Calculated properties

[hybrid DFT (HSE06)] tetragonal BaIn₂AgZn (I4mm): lowest ω_opt(Γ) (< 0 if imaginary) = 71.24 cm^-1
[PET-MAD-S 1.6 (machine-learned potential)] wurtzite ZnS (P6₃mc): volume per atom = 19.6 Å3/atom [expt.: volume = 19.81 Å³/atom (diffraction)]
[DFT (r2SCAN)] monoclinic Ga₅P₂As₃ (C2) (remark: without LO-TO splitting): highest-frequency Γ mode without LO–TO splitting = 367 cm^-1
[DFT (r2SCAN)] cubic TaIrSi (F-43m), -4.5% strain along the [111] axis, no transverse cell relaxation: theoretical Eg = 0.84 eV